When a neutral Al vacancy (site 2 of 4) in Al4Se3S in P3m1 (32-atom cell, from the pure elements) is calculated with r²SCAN+D3(BJ), the energy of formation is 2.9 eV. When a neutral Mg vacancy (V(Mg)) in BaMg4La in F-43m, no. 216 (24 atoms per supercell) is calculated with PBEsol, the average displacement of first-nearest-neighbor atoms away from the defect site is 0.031 Å and the max. displacement of host atoms is 0.082 Å. When GeSi3C3Sn in P3m1, no. 156 is calculated with GFN1-xTB (tight binding), the average DOS within approximately ±0.4 eV of the Fermi level is 0.116 states/eV per atom. When a neutral P vacancy (V(P)) (next to 4 In) in In3AlP4 in Pmm2, no. 25 (32 atoms per supercell) is calculated with HSE06, the theoretical widest band gap in the vicinity of the Fermi level is 0.618 eV, the theoretical E_LUMO − E_HOMO is 0.185 eV, the total magnetic moment per cell is 1 Bohr magnetons and the largest atomic spin magnetic moment is 0.067 Bohr magnetons. As measured, In3AlP4 (alloy, P63mc) has a band gap of 2.05 eV (nanostructure, 300 K, cathodoluminescence). We ran PBEsol on Sn2GeSeTe2 in P3m1, no. 156 and found that its ΔHf is -0.3 eV/atom. When CoCu in C2/m, no. 12 is calculated with PBEsol, the total magnetic moment per atom is 0.8 μ_B/atom. When a substitutional O impurity at the N site (O(N)) (site 3 of 4) in alpha-silicon nitride in P31c, no. 159 (substituted fraction x = 1/16) is calculated with PBE, the lattice parameter a is 7.832 Å, the lattice constant c is 5.711 Å, the ⟨dNN⟩ (dopant site, 3-fold coordination) is 1.920 Å and the relative change in volume per atom is 1.376 %. When the (010) surface of TaWMo in Cmmm (6.8 Å film) is calculated with EAM (force field), the surface formation energy is 2.3 J m-2. When a neutral F interstitial (F(i)) in SrAgAs in P6_3/mmc, no. 194 (24-atom host supercell, chemical potentials taken from the elemental phases) is calculated with PET-MAD-S 1.6 (machine-learned potential), the energy of formation is -3.9 eV. When WSn2(0001) surface in P6_222, no. 180 (5.0 Å slab) is calculated with PBE, the theoretical energy band gap is 0.0 eV. When Si9Ge3N16 in P1, no. 1 is calculated with PET-OMat-S (machine-learned potential), the K0 is 202 GPa. When a substitutional In impurity at the Ga site (In(Ga)) in SrGaAl2Si in P-3m1, no. 164 (substituted fraction x = 1/8) is calculated with r²SCAN, the average DOS within approximately ±0.4 eV of the Fermi level is 0.288 states/eV per atom. When a sheet of Zn2Sn2Se3Te3 in Cm (1 layer) is calculated with PBE+D3(BJ), the ΔHf is -0.1 eV/atom. We ran HSE03 on wurtzite magnesium oxide and found that its theoretical widest band gap in the vicinity of the Fermi level is 4.911 eV and its theoretical E_LUMO − E_HOMO is 4.911 eV. Experimentally, MgO (Fm-3m) has a band gap of 7.8 eV. When a neutral N vacancy (V(N)) in InGaNAs in P3m1, no. 156 (36 atoms per supercell) is calculated with LDA, the average DOS within approximately ±0.4 eV of the Fermi level is 0.157 states/eV per atom. When a substitutional O impurity at the C site (O(C)) in Fe4C in Pm-3m, no. 221 (dopant: O, 25%) is calculated with WC, the average DOS within approximately ±0.4 eV of the Fermi level is 0.987 states/eV per atom, the electron spin polarization in an energy window around EF is -35.46 %, the total magnetic moment per cell is 32.36 Bohr magnetons and the largest atomic spin magnetic moment is 2.559 Bohr magnetons. We ran PBEsol on W2MoN3 in P1 and found that its average DOS within approximately ±0.4 eV of the Fermi level is 0.542 states/eV per atom. When CdMgSSe(11-20) surface in P3m1, no. 156 (8.3 Å slab) is calculated with PBEsol, the ionization energy is 6.3 eV. We ran PET-OMAD-S (machine-learned potential) on Ta substituting for Hf in Hf2SnGeO8 in Immm (1 in 6) and found that its energy of substitution is 1.7 eV. When a neutral Ir vacancy (V(Ir)) in TaIrCo2 in P4/mmm, no. 123 (32 atoms per supercell) is calculated with PBEsol, the average DOS within approximately ±0.4 eV of the Fermi level is 0.902 states/eV per atom. We ran PBEsol on BaSrCa8 in P4/m (remark: doubtful: the average over energy may be far from the value at the Fermi level itself, and can even change the other way) and found that its average DOS within approximately ±0.4 eV of the Fermi level is 1.271 states/eV per atom. When Zn5S2Se2Te(100) surface in I-4m2, no. 119 (4.0 Å slab) is calculated with AM05, the conduction band minimum below the vacuum level is 2.8 eV. When a substitutional P impurity at the As site (P(As)) (next to 4 Ga) in Ga3AlAs4 in Amm2, no. 38 (substituted fraction x = 1/16) is calculated with HSE06@PBE, the theoretical widest band gap in the vicinity of the Fermi level is 1.219 eV and the theoretical E_LUMO − E_HOMO is 1.219 eV. As measured, Ga0.75Al0.25As (alloy, F-43m) has a band gap of 1.81 eV (film, 300 K, direct, reflectivity). We ran PBEsol on TiTaC2 in R-3m, no. 166 and found that its average DOS within approximately ±0.2 eV of the Fermi level is 0.295 states/eV per atom and its mean Fermi velocity ⟨vF⟩ is 6.807 10⁵ m/s.